{"compound": "CaIn2Si2", "space_group": "P4mm", "system": "ε_biax = +2% in the (001) plane", "method": "PBEsol", "cell volume per atom [Å³/atom]": 27.8}
{"compound": "Ga4TeSe2S", "space_group": "P3m1", "method": "PBE+D3", "cell volume per atom [Å³/atom]": 26.0}
{"compound": "wurtzite beryllium telluride", "space_group": "P63mc", "method": "PBE", "cell volume per atom [Å³/atom]": 22.8}
{"compound": "GeSi3C4", "space_group": "Cm", "method": "PBEsol", "cell volume per atom [Å³/atom]": 10.7}
{"compound": "Co2MnNi", "space_group": "P4mm", "method": "PBE", "cell volume per atom [Å³/atom]": 10.8}
{"compound": "AlBiPd2V4", "space_group": "Cm", "method": "revPBE", "cell volume per atom [Å³/atom]": 16.0}
{"compound": "AlInPSb", "space_group": "R3m", "method": "PET-OMat-S (machine-learned potential)", "cell volume per atom [Å³/atom]": 28.2}
{"compound": "Cu5S4Te", "space_group": "Cm", "method": "PBEsol", "cell volume per atom [Å³/atom]": 18.0}
{"compound": "barium aluminum tantalate", "space_group": "Fm-3m", "method": "SevenNet-0 (machine-learned potential)", "cell volume per atom [Å³/atom]": 13.1}
{"compound": "SiGe3", "space_group": "P-4m2", "system": "+3.6% biaxial strain in the (001) plane", "method": "r2SCAN", "cell volume per atom [Å³/atom]": 23.1}
{"compound": "4H-zinc sulfide", "method": "PET-OMAD-S (machine-learned potential)", "cell volume per atom [Å³/atom]": 19.2, "observed": "volume = 19.81 Å³/atom (4-layer polytype, diffraction)"}
{"compound": "tungsten phosphide", "space_group": "P-6m2", "system": "uniaxial strain ε = +1% along [11-20]", "method": "PBE", "cell volume per atom [Å³/atom]": 14.7, "observed": "unstrained WP (Pnma): volume = 14.39 Å³/atom (diffraction)"}
{"compound": "MoW7", "space_group": "P-4m2", "method": "rVV10", "cell volume per atom [Å³/atom]": 16.8}
{"compound": "Li6O6W", "space_group": "R-3", "method": "PBE", "cell volume per atom [Å³/atom]": 10.0}
{"compound": "Al2BrSb", "space_group": "Cm", "method": "PBE+D3(BJ)", "cell volume per atom [Å³/atom]": 27.8}
{"compound": "Co4HfSi4Ta", "space_group": "Cmmm", "method": "PET-OMat-S (machine-learned potential)", "cell volume per atom [Å³/atom]": 13.1}
{"compound": "GeNi8Si7", "space_group": "Pm", "method": "PBE", "cell volume per atom [Å³/atom]": 12.4}
{"compound": "GaAlNP", "space_group": "Pmm2", "system": "-0.75% uniaxial strain along [100]", "method": "PET-OMAD-S (machine-learned potential)", "cell volume per atom [Å³/atom]": 15.0}
{"compound": "In3PAs2", "space_group": "P3m1", "method": "PBEsol", "cell volume per atom [Å³/atom]": 27.6}
{"compound": "GeSc2SeTe3", "space_group": "Imm2", "system": "uniaxial strain ε = +3% along [010]", "method": "LDA", "cell volume per atom [Å³/atom]": 26.3}
{"compound": "GeSi", "space_group": "P3m1", "system": "uniaxial strain ε = +2% along [0001]", "method": "r2SCAN", "cell volume per atom [Å³/atom]": 21.8}
{"compound": "GeO8TiZr2", "space_group": "P-4m2", "method": "PBE", "cell volume per atom [Å³/atom]": 11.0}
{"compound": "tetragonal BiOCl", "space_group": "P4/nmm", "method": "LDA", "cell volume per atom [Å³/atom]": 17.7, "observed": "volume = 18.52 Å³/atom (diffraction)"}
{"compound": "cubic O3SrV", "space_group": "Pm-3m", "system": "antiferromagnetic order between adjacent (111) planes", "method": "PBEsol", "cell volume per atom [Å³/atom]": 11.1, "observed": "O3SrV (Pm-3m): volume = 11.33 Å³/atom (diffraction)"}